Crystal; Space group; Case; lab value; Functional; Remark; Result
HfSSe; P3m1, no. 156; +1.5% uniaxial strain along [1-100], other dimensions held; -; rev-vdW-DF2; without LO-TO splitting; highest zone-center phonon 298 cm-1
Al; -; -; bulk modulus 70 GPa; SevenNet-0 (machine-learned potential); -; bulk modulus 81 GPa
Cs2SnCdI6; P4/m; +0.75% biaxial strain in the (100) plane; -; PBE; -; volume 46.5 Å³/atom
Ba2TiSnO6; P4/mmm, no. 123; -2.4% uniaxial strain along [001]; -; SCAN; doubtful; hole mass (harmonic mean over directions) 1.151 m_e
ordered Mg0.25Cd0.25Zn0.5O; Amm2, no. 38; -; -; PBEsol+D3; -; volume 13.2 Å³/atom
HfOS; P2_13, no. 198; -; a = 5.682 Å (single crystal, X-ray diffraction); PBEsol; -; "lattice constant a 5.629 Å; density 8.435 g/cm³; mean distance to the nearest neighbour 2.224 Å"
MoN; C2/m, no. 12; -; MoN (hexagonal, ordered, P63mc): band gap 0 eV (a metal, no gap); r2SCAN+D3(BJ); -; calculated band gap 0.00 eV
orthorhombic InS; Pnnm; at 3 GPa; InS (Pnnm) at ambient pressure: volume 23.29 Å³/atom (diffraction); SevenNet-0 (machine-learned potential); -; volume 22.5 Å³/atom
SnMgO2; -; sheet; -; PBE; -; "mean distance to the nearest neighbour 2.065 Å; height between the outermost atoms 1.474 Å; lattice constant a 3.934 Å; mean distance from the Mg site to its 4 nearest neighbours 1.999 Å"
Fe4CoPdNi2; Amm2, no. 38; +3% biaxial strain in the (001) plane; -; PBEsol; -; magnetic moment 1.75 μB/atom
ordered Ga0.75Al0.25As0.25Sb0.75; P3m1, no. 156; -1% biaxial strain in the (10-10) plane; -; PBE; -; "lattice constant c 14.06 Å; density 4.993 g/cm³; mean distance to the nearest neighbour 2.601 Å; shortest distance from Sb to its first shell of neighbours 2.648 Å; longest distance from Sb to its first shell of neighbours 2.685 Å; strain normal to the (10-10) plane 0.604 %"
YScAlN3; Imm2, no. 44; +3.6% uniaxial strain along [001]; -; r²SCAN; -; "longest distance from Y to its first shell of neighbours 2.436 Å; mean transverse strain -0.743 %"
B6N5As; P-62m; -; -; rev-vdW-DF2; -; formation energy -0.74 eV/atom
Ta2NiS5; Cmcm, no. 63; +1% biaxial strain in the (010) plane; unstrained Ta2NiS5 (orthorhombic layered, Cmcm): highest zone-centre phonon 392.6 cm⁻¹ (single crystal, Raman spectroscopy); PET-OMAD-S+D3(BJ) (machine-learned potential); without LO-TO splitting; highest zone-center phonon 409 cm-1
Au3InSb; P2/m; +3% uniaxial strain along [001], other dimensions held; -; PBEsol; -; "mean distance to the nearest neighbour 2.793 Å; shortest distance from In to its first shell of neighbours 2.750 Å; longest distance from In to its first shell of neighbours 3.597 Å"
AgFeO2; R-3m, no. 166; +1.5% uniaxial strain along [1-100]; -; WC; -; magnetic moment 0.26 μB/atom
Nd2NiO4; I4/mmm, no. 139; -; volume 12.96 Å³/atom (diffraction); SevenNet-l3i5 (machine-learned potential); not the ground state; volume 13.2 Å³/atom
ordered Cs0.5Na0.5O4I; R-3m, no. 166; -; -; PBE; doubtful; hole mass (harmonic mean over directions) 4.515 m_e
MgGeSn2O6; R3; -; -; rev-vdW-DF2; -; "density 5.748 g/cm³; mean distance to the nearest neighbour 2.085 Å; lattice constant a 5.435 Å; lattice constant c 14.58 Å; mean distance from the Sn site to its 6 nearest neighbours 2.108 Å"
RuCo2Si6; P-3m1; -; -; SevenNet-l3i5 (machine-learned potential); -; bulk modulus 166 GPa
beta-Nb2N; P-31m; -2.4% biaxial strain in the (0001) plane; -; PBEsol; -; volume 12.8 Å³/atom
ordered SrHf0.5Ti0.5O3; Fm-3m, no. 225; +2.4% biaxial strain in the (001) plane; -; PBE; -; electron effective mass 0.70 m_e
ordered Bi2S1.5Te1.5; Cm, no. 8; +0.8% biaxial strain in the (100) plane; -; PBE+D3(BJ); -; electron effective mass 0.27 m_e
B11 TiCu; -; +0.75% biaxial strain in the (110) plane; "unstrained TiCu (γ, tetragonal, P4/nmm): a = 3.108, c = 5.887 Å; unstrained TiCu (amorphous): density 6.25 g/cm³"; PBEsol; -; "lattice constant a 3.080 Å; lattice constant c 5.887 Å; density 6.628 g/cm³; mean distance to the nearest neighbour 2.560 Å; shortest distance from Ti to its first shell of neighbours 2.603 Å; longest distance from Ti to its first shell of neighbours 3.152 Å"
InGa2N3; Cm, no. 8; -; -; PW91; -; volume 13.3 Å³/atom
ZrPtS2Te2; -; 2D sheet; -; PBEsol; doubtful; work function 4.51 eV
ordered ScIn0.5Ga0.5Se3; P-6m2, no. 187; -; -; MACE-MPA-0 (machine-learned potential); -; formation energy -0.94 eV/atom
Pd; -; -; bulk modulus 180.8 GPa (fcc); LDA; -; bulk modulus 226 GPa
RuCoNiSi6; P3m1, no. 156; -; -; r²SCAN; doubtful: it includes the strain energy of another functional's geometry; formation energy -0.36 eV/atom
SiO2; P6_222, no. 180; +3.6% shear strain between [0001] and [11-20]; -; PBEsol; -; "mean distance to the nearest neighbour 1.619 Å; shortest distance from Si to its first shell of neighbours 1.616 Å; longest distance from Si to its first shell of neighbours 1.624 Å"
MgZn6O7; R3m, no. 160; -; -; MACE-MPA-0 (machine-learned potential); -; volume 12.4 Å³/atom
ordered Hf0.5Zr0.5GeO4; I-4, no. 82; -; -; mBJ; doubtful; hole mass (harmonic mean over directions) 1.681 m_e